crystal  symmetry  case  method  remark  result  lab value
ordered NiGe₀.₂₅Si₀.₇₅  R3  -1% equibiaxial strain in (11-20)  GGA-PBEsol  -  lattice parameter along the a axis 6.330 Å; lattice parameter c 7.818 Å; mass per unit volume 7.118 g/cm³; average nearest-neighbor distance ⟨dNN⟩ 2.353 Å; distance from silicon to the closest atom in its first coordination shell 2.324 Å; maximum distance from Si to its first-shell neighbors 2.827 Å  -
AuInSn  Amm2  -1% uniaxial strain along [001]  r2SCAN meta-GGA  -  volume 24 Å³/atom  -
half-Heusler PtTiGe  F-43m  +1% biaxial strain in (111), no Poisson relaxation  PET-MAD-S 1.6 (machine-learned potential)  -  strain energy per atom 3.973 meV atom⁻¹; avg. in-plane stress (+ = tension) 3.518 GPa  -
Nb2O3Se  P3m1  -3% biaxial strain in the (0001) plane  PBE+D3(BJ)  -  volume 14 Å³/atom  -
ordered Sc₀.₇₅In₀.₂₅N  Pm-3m  -  GGA-PBE  -  volume 12 Å³/atom  -
SnAu₃Pd  P3m1  -2.25% biaxial strain in (0001), no Poisson relaxation  PW91  -  density of states within about 0.2 eV of the Fermi energy 0.421 states/eV per atom  -
NbMoSi₂  R-3m  at the lattice parameters of TaNbSi₂  r2SCAN meta-GGA  -  average nearest-neighbor distance ⟨dNN⟩ 2.550 Å; ⟨dNN⟩ (Mo site, 6-fold coordination) 2.532 Å  -
h-BN  -  [1-100] axis strained uniaxially by -1%  vdW-DF-cx  -  conduction-band effective mass 0.46 m₀  -
CdPbTe₂  R-3m  -0.75% equibiaxial strain in (0001)  DFT-LDA  doubtful  density of states within about 0.2 eV of the Fermi energy 0.152 states/eV per atom  -
Co₆WTa  P-6m2  -0.75% equibiaxial strain in (0001)  rSCAN  -  density of states within about 0.2 eV of the Fermi energy 0.867 states/eV per atom  -
Mg3As2O8  P21/c  -  GGA-PBE  -  volume 14 Å³/atom  -
TaVF  Cm  +1% biaxial strain in the (001) plane  GGA-PBEsol  -  density of states within about 0.2 eV of the Fermi energy 0.605 states/eV per atom; mean Fermi velocity ⟨vF⟩ 3.387 10⁵ m/s; strain energy per atom 2.220 meV atom⁻¹; avg. in-plane stress (+ = tension) 2.312 GPa  -
Cr₂Sc₆CN  Fm-3m  -  GGA-PBE  -  volume 18 Å³/atom  -
hexagonal InN  -  -  PET-OMat-S+D3(BJ) (machine-learned potential)  -  volume 16 Å³/atom  volume 15.39 Å³/atom (diffraction)
AlGaInAs₃  P3m1  -  PET-OMAD-S (machine-learned potential)  -  volume 25 Å³/atom  -
Fe₃Se₄  C2/m  -  GGA-PBEsol  -  lattice parameter along the a axis 11.88 Å; unit cell dimension b 3.423 Å; lattice parameter c 5.943 Å; mass per unit volume 7.440 g/cm³; average nearest-neighbor distance ⟨dNN⟩ 2.356 Å; angle β between the conventional lattice vectors a and c 116.8 degrees  b = 3.53 Å (diffraction, on the paper's own axes), density 6.52 g/cm³ (monoclinic, pseudo NiAs type, powder, 293 K, X-ray density from cell, neutron diffraction)
ordered FeGe₀.₂₅Si₀.₇₅  R3  -2% equibiaxial strain in (0001)  GGA-PBEsol  -  lattice parameter along the a axis 6.173 Å; lattice parameter c 7.886 Å; mass per unit volume 7.279 g/cm³; average nearest-neighbor distance ⟨dNN⟩ 2.271 Å; distance from iron to the closest atom in its first coordination shell 2.256 Å; maximum distance from Fe to its first-shell neighbors 2.783 Å  -
MgB2H8  P-3m1  -  PBE+D3(BJ)  -  mass per unit volume 0.888 g/cm³; average nearest-neighbor distance ⟨dNN⟩ 1.274 Å; lattice parameter along the a axis 4.536 Å; average distance from the H site to its first coordination shell 1.218 Å  MgB2H8 (γ, Ia-3d): density 0.55 g/cm³
MoSTe  R3m  -  PET-OMAD-S (machine-learned potential)  -  volume 20 Å³/atom  -
Pb₂Ga₂ZrCa  Amm2  -  GGA-PBE  -  calculated bandgap 0.0 eV  -
Nb₂BiAuO₆  Pmm2  -  MACE-MPA-0 (machine-learned potential)  doubtful: it relaxed to a cell whose proportions differ from the given one's by over 8%  volume 15 Å³/atom  -
diopside (CaMgSi2O6)  C2/c  +1% biaxial strain in the (001) plane  GGA-PBEsol  -  volume 11 Å³/atom  unstrained CaMgSi2O6 (C2/c): volume 10.93 Å³/atom (10 K, diffraction)
Ge3Si5  Cmm2  +1.6% uniaxial strain along [010]  GW (G0W0@PBEsol)  -  calculated bandgap 0.7 eV  -
Ni₃Pd  Cmmm  [001] axis strained uniaxially by -1%  GGA-PBE  -  lattice parameter along the a axis 5.150 Å; unit cell dimension b 7.248 Å; lattice parameter c 2.594 Å; mass per unit volume 9.689 g/cm³; average nearest-neighbor distance ⟨dNN⟩ 2.574 Å; distance from nickel to the closest atom in its first coordination shell 2.574 Å  -
SnHfSr₂O₆  C2/m  -  GGA-PBEsol  -  reciprocal of the direction-averaged inverse hole effective mass 1.986 m₀  -
ordered MoVS₃.₅Se₀.₅  P3m1  -  optB88-vdW  doubtful: it includes the strain energy of another functional's geometry  heat of formation -1.0 eV per atom  -
cubic diamond (C)  -  -  DFT-LDA  without LO-TO splitting  highest optical phonon frequency at Γ 1323 cm⁻¹  highest zone-centre phonon 1332 cm⁻¹ (diamond, single crystal, Raman)
cubic CsO₄Cl  -  -  r2SCAN meta-GGA  -  calculated Eg (direct) 5.885 eV  -
Cu2WS4  P-42m  -3% biaxial strain in the (001) plane  PBE+D3(BJ)  -  calculated bandgap 1.2 eV  Cu2WS4 (I-42m): optical gap 2.1 eV (roughly, at an unstated temperature, by diffuse reflectance, on a powder)
AlCu₃Ni₂  Pm  -2.4% equibiaxial strain in (001)  GGA-PBE  -  density of states within about 0.4 eV of the Fermi energy 0.722 states/eV per atom; spin polarization near EF -23.96 %; largest single-site spin moment (m_max) 0.347 μB; strain energy per atom 14.02 meV atom⁻¹; avg. in-plane stress (+ = tension) -8.146 GPa  -
In₂B₂AlP₅  Cm  -  GGA-PBEsol  -  heat of formation -0.1 eV per atom  -
BaSrTi2O6  Fm-3m  at 5 GPa  SevenNet-l3i5 (machine-learned potential)  -  volume 12 Å³/atom  -